Computed values

Task: estimate the GGA-PBEsol result for a neutral Co-on-Ta antisite in TaIrCo2 (P4/mmm) (32-atom cell, from the pure elements).
Answer: formation energy 2.7 eV

Task: estimate the GGA-PBE result for a neutral aluminum self-interstitial in tetragonal Al₃AsSb₂ (P4̄m2) (24 atoms/cell).
Answer: maximum change in position of a host atom 0.120 Å

Task: estimate the vdW-DF2 result for the (112̄0) surface of rhombohedral CdMnTe₂ (cadmium manganese telluride) (R3m) (film thickness 9.2 Å) (remark: not the ground state).
Answer: maximum local spin moment 4.699 μB

Task: estimate the GGA-PBE result for the (001) surface of ullmannite NiSSb (film thickness 11.9 Å).
Answer: density of states N(E) averaged over approximately EF ± 0.2 eV 0.477 states/eV per atom

Q: What does r²SCAN give for orthorhombic CoNiB (cobalt nickel boride) (Ima2)?
A: The lattice parameter a is 4.177 Å, the length of lattice vector b is 4.967 Å and the lattice parameter c is 4.967 Å.

Task: estimate the GGA-PBE result for monoclinic BiNbO₄ (bismuth niobium oxide) (P2/c).
Answer: transverse acoustic velocity vT in polycrystalline form 2.491 km/s and elastic-constant Debye temperature TD 347.4 K

Q: What does PBEsol+D3 give for the (100) surface of orthorhombic MgN₂Si (film thickness 5.3 Å)?
A: The electron affinity (EA) is 2.2 eV.

Q: What does DFT-LDA give for PbHfNP (R3m)?
A: The density of states N(E) averaged over approximately EF ± 0.2 eV is 0.313 states/eV per atom and the ⟨vF⟩ is 4.230 10⁵ m/s.

When ZrSiTe (P4/nmm) is measured, the volume is 21.66 Å³/atom (295 K, diffraction).
Task: estimate the SevenNet-l3i5+D3(BJ) (machine-learned potential) result for ZrSiTe (P4/nmm) (remark: doubtful: it relaxed to a cell whose proportions differ from the given one's by over 8%).
Answer: cell volume per atom 20 Å3/atom

Q: What does PET-OMAD-S (machine-learned potential) give for the (110) surface of tetragonal Ru₂ZnSi (ruthenium zinc silicide) (P4/mmm) (film thickness 4.1 Å)?
A: The E_surf is 2.1 J/m^2.

Task: estimate the PET-MAD-S 1.6+D3(BJ) (machine-learned potential) result for monoclinic ordered Ga₁.₅Al₀.₅AsBi (Cm).
Answer: bulk modulus 54 GPa

Q: What does PW91 give for orthorhombic NbTi₃Si₄ (niobium titanium silicide) (Pmmm) ((001) biaxial strain ε∥ = +1%, ordered-cell indexing)?
A: The density of states N(E) averaged over approximately EF ± 0.4 eV is 0.610 states/eV per atom.